| formula | symmetry | case | theory | result | experiment |
|---|---|---|---|---|---|
| Sc16CrGe15O56 | R-3m | - | HSE06 | theoretical energy band gap 2.82 eV | - |
| InGa3N4 | Pmn21 | - | r2SCAN+rVV10 | crystal density 6.45 g/cc; energy relative to competing phases 17 meV atom⁻¹; cohesive energy of the solid 4.42 eV/atom | - |
| PbCa<sub>3</sub>Se<sub>4</sub> | Pmmm, no. 47 | - | an estimate of Ce³⁺'s light (r2SCAN+U ΔSCF and a learned potential's force constants) | Ce(III) luminescence Stokes shift (est.) 0.14 eV; predicted full width at half maximum of each of the two Ce³⁺ emission sub-bands at 300 K 147 meV | - |
| ilmenite-type TiMgO<sub>3</sub> | - | - | r2SCAN | average volume per atom 10.2 A^3/atom | volume = 10.25 Å³/atom (diffraction) |
| In2S5 | C2/m | (20-1) surface | r2SCAN+rVV10 | γ<sub>surf</sub> 0.15 J/m² | - |
| Sn<sub>7</sub>RhPb<sub>8</sub>Te<sub>16</sub> | P1, no. 1 | - | HSE06 | theoretical energy band gap 0.00 eV | - |
| P4Te3Se3 | Cm | - | r2SCAN+rVV10 | magnetization M 0.00 Bohr magnetons per atom | - |
| bytízite (Cu<sub>3</sub>SbSe<sub>3</sub>) | - | - | HSE06 | theoretical energy band gap 1.32 eV | optical gap = 0.95 eV (roughly, from a Tauc plot for an indirect gap, at room temperature, by optical absorption, on a powder) |
| smithsonite (ZnCO<sub>3</sub>) | - | - | G₀W₀@r2SCAN (with r2SCAN's spin-orbit coupling added) | theoretical E<sub>g</sub>^dir (G0W0+SOC) 7.88 eV; theoretical difference between the direct and fundamental band gaps (G0W0+SOC) 0.96 eV | - |
| RhSn11O24 | Pmmm | - | r2SCAN | average volume per atom 12.0 A^3/atom | - |
| CoFe<sub>3</sub> | P6<sub>3</sub>/mmc, no. 194 | - | r2SCAN | maximum local magnetic moment 2.88 μB; magnetic polarization J 2.48 T; absolute spin polarisation at the Fermi level 65 % | CoFe3 (phase not stated): saturation magnetisation = 2.504 T (298 K) |
| SrCa2Ag | Cmcm | (041) surface | r2SCAN | γ<sub>surf</sub> 0.50 J/m² | - |